{"compound": "Pt3Pd", "space_group": "I4/mmm", "system": "+1.5% biaxial strain in the (001) plane", "method": "DFT-r2SCAN", "remark": "without LO-TO splitting", "highest phonon wavenumber at q = 0 (without LO–TO splitting) [cm^-1]": 200}
{"compound": "ordered InP0.4As0.6", "space_group": "#8", "system": "pressure: 6 GPa", "method": "GFN1-xTB (tight binding)", "remark": "without LO-TO splitting", "highest phonon wavenumber at q = 0 (without LO–TO splitting) [cm^-1]": 387}
{"compound": "Mg3Cd4Se2Te5", "space_group": "#160", "system": "lattice parameters set to Hg4Mg3Se2Te5 values", "method": "DFT-r2SCAN", "remark": "without LO-TO splitting", "highest phonon wavenumber at q = 0 (without LO–TO splitting) [cm^-1]": 300}
{"compound": "ordered Ga0.5Al0.5P0.25As0.75", "space_group": "#42", "system": "-0.75% equibiaxial strain in (001)", "method": "DFT-PBEsol", "remark": "without LO-TO splitting", "highest phonon wavenumber at q = 0 (without LO–TO splitting) [cm^-1]": 415}
{"compound": "PtCs2F4Cl2", "space_group": "#139", "system": "ε_[001] = -1%, uniaxial", "method": "DFT-PBEsol", "remark": "without LO-TO splitting", "highest phonon wavenumber at q = 0 (without LO–TO splitting) [cm^-1]": 554}
{"compound": "SnAl4O8", "space_group": "#12", "method": "MACE-MPA-0 (machine-learned potential)", "remark": "without LO-TO splitting", "highest phonon wavenumber at q = 0 (without LO–TO splitting) [cm^-1]": 806}
{"compound": "rhombohedral Sb2Te3", "space_group": "#166", "system": "shear strain of +2.4% between the [11-20] and [0001] directions", "method": "rVV10", "remark": "without LO-TO splitting", "highest phonon wavenumber at q = 0 (without LO–TO splitting) [cm^-1]": 155, "experiment": "unstrained Sb2Te3 (rhombohedral, R-3m): highest zone-centre phonon 165 cm⁻¹ (Raman spectroscopy)"}
{"compound": "Cu2Ba", "space_group": "#191", "method": "PET-OMat-S (machine-learned potential)", "remark": "without LO-TO splitting", "highest phonon wavenumber at q = 0 (without LO–TO splitting) [cm^-1]": 157}